Simulation summary

When LaS (Fm-3m) at ambient pressure is measured, the volume is 24.24 Å³/atom (diffraction). We ran PET-MAD-S 1.6 (machine-learned potential) on rock-salt LaS (Fm-3m) (at 1 GPa) and found that its atomic volume is 25.3 A^3/atom.

When WGeSi (Cm) (-1.2% uniaxial strain along [100]) is calculated with PBEsol, the atomic volume is 14.1 A^3/atom.

When H2CdSiO4 (Pm) is calculated with PBEsol, the atomic volume is 8.2 A^3/atom.

When Mn4Ir3RhSi4 (Pm) (-1.6% uniaxial strain along [010]) is calculated with PET-OMat-S (machine-learned potential), the atomic volume is 13.9 A^3/atom.

When unstrained Tl3AsS3 (R3m) is measured, the volume is 26.41 Å³/atom (diffraction). When Tl3AsS3 (R3m) (+2% biaxial strain in the (11-20) plane) is calculated with PBEsol, the atomic volume is 26.3 A^3/atom.

When ordered Mg0.375Cd0.125Zn0.5O (Pm) (+1.2% biaxial strain in the (001) plane) is calculated with PBE, the atomic volume is 13.0 A^3/atom.

We ran PBEsol on FeRuSc2O6 (R3) and found that its atomic volume is 10.8 A^3/atom.

When TiSiO4 (Cmmm) is calculated with r2SCAN, the atomic volume is 9.1 A^3/atom.

When PtReS2Te2 (Imm2) (+2% biaxial strain in the (100) plane) is calculated with PBEsol, the atomic volume is 23.8 A^3/atom.

When ordered W0.5Mo0.5Se2 (P-3m1) (-1.5% biaxial strain in the (0001) plane) is calculated with rev-vdW-DF2, the atomic volume is 20.1 A^3/atom.

We ran EAM (force field) on TaTi (P-3m1) and found that its atomic volume is 17.8 A^3/atom.

In the lab, SnF2 (P212121) shows a volume of 18.11 Å³/atom (diffraction). When SnF2 (P4_12_12) (started as P212121) is calculated with LDA, the atomic volume is 15.4 A^3/atom.

When unstrained B (R-3m) is measured, the volume is 7.32 Å³/atom (diffraction). When alpha-rhombohedral B (-1.5% uniaxial strain along [1-100]) is calculated with PET-MAD-S 1.6 (machine-learned potential), the atomic volume is 7.1 A^3/atom.

When LiCu2Lu (Fm-3m) is calculated with PBEsol, the atomic volume is 16.1 A^3/atom.

When Cs2NaCoF6 (Fm-3m) (-1.5% uniaxial strain along [111]) is calculated with PBEsol, the atomic volume is 16.1 A^3/atom.

When unstrained Si3N4 (P63/m) is measured, the volume is 10.42 Å³/atom (diffraction). When beta-Si3N4 (P63/m) (+1% uniaxial strain along [0001]) is calculated with non-SCC DFTB (tight binding), the atomic volume is 10.5 A^3/atom.